First-principles data

We ran PBE on IrAl2 (P4/mmm) and found that its volume is 17.4 Å³/atom. When WVN2 (P-6m2) is calculated with PBEsol, the volume is 9.3 Å³/atom. We ran PBEsol+D3(BJ) on perovskite KMgF3 (Pm-3m) (at 6 GPa) and found that its volume is 11.6 Å³/atom. Experiment gives KMgF3 (Pm-3m) at ambient pressure a volume of 12.70 Å³/atom (diffraction). When Ta₃Au (#225) is calculated with PW91, the volume is 18.0 Å³/atom. When Ta3Au (Pm-3n) is measured, the volume is 17.78 Å³/atom (diffraction). When ordered Mg₀.₅Zn₀.₅Te (#115) (biaxial ε_∥ = -4.5%, (001) plane) is calculated with PBEsol, the volume is 29.3 Å³/atom. When B19 MoIr is calculated with PBEsol, the volume is 14.5 Å³/atom. Experimentally, it has a volume of 14.64 Å³/atom (diffraction). We ran PBE on TiWCo₆ (#187) and found that its volume is 11.5 Å³/atom. We ran PBEsol on MgPbS₂ (#123) and found that its volume is 22.2 Å³/atom. When zinc silicon nitride (#160) (biaxial ε_∥ = -3%, (0001) plane) is calculated with SevenNet-l3i5+D3(BJ) (machine-learned potential), the volume is 10.0 Å³/atom. We ran RPBE on wurtzite ZnO (P63mc) and found that its volume is 12.7 Å³/atom. In the lab, it shows a volume of 11.90 Å³/atom (293 K, diffraction). We ran PBEsol on AlBAs₂ (#115) and found that its volume is 18.0 Å³/atom. We ran r²SCAN on AlB2-type LuB2 (P6/mmm) and found that its volume is 11.1 Å³/atom. As measured, LuB2 (P6/mmm) has a volume of 11.26 Å³/atom (diffraction). When omega-phase zirconium is calculated with r²SCAN, the volume is 23.1 Å³/atom. In experiments on Zr (Im-3m), the volume is 23.72 Å³/atom (diffraction). When germanium carbide (#166) is calculated with GFN1-xTB (tight binding), the volume is 12.9 Å³/atom. We ran PET-OMAD-S (machine-learned potential) on NbAu7 (Im-3m) and found that its volume is 17.1 Å³/atom. We ran PET-MAD-S 1.6 (machine-learned potential) on AlB2-type titanium diboride (#191) (biaxial ε_∥ = -3%, (0001) plane) and found that its volume is 8.1 Å³/atom. Measurements on unstrained TiB2 (P6/mmm) find a volume of 8.55 Å³/atom (diffraction). We ran EAM (force field) on platinum and found that its volume is 15.1 Å³/atom. Experimentally, Pt (Fm-3m) has a volume of 15.08 Å³/atom (diffraction). When BP (P63/mmc) is calculated with SevenNet-l3i5 (machine-learned potential) (remark: doubtful: it relaxed to a cell whose proportions differ from the given one's by over 8%), the volume is 10.4 Å³/atom. In the lab, BP (F-43m) shows a volume of 11.68 Å³/atom (diffraction). We ran LDA on B2 TiOs (Pm-3m) and found that its volume is 14.1 Å³/atom. When it is measured, the volume is 14.61 Å³/atom (diffraction). We ran LDA on InGaPAs (#160) and found that its volume is 23.5 Å³/atom. When PtCuAl (#156) is calculated with PBEsol, the volume is 13.8 Å³/atom. When columbium (under 3 GPa) is calculated with PBE, the volume is 18.1 Å³/atom. Experiment gives Nb (Im-3m) at ambient pressure a volume of 18.56 Å³/atom (diffraction). We ran PBE on NbWAlC (#186) and found that its volume is 14.0 Å³/atom. When Sr (Fm-3m) is calculated with LDA, the volume is 48.5 Å³/atom. In experiments on it, the volume is 56.32 Å³/atom (diffraction).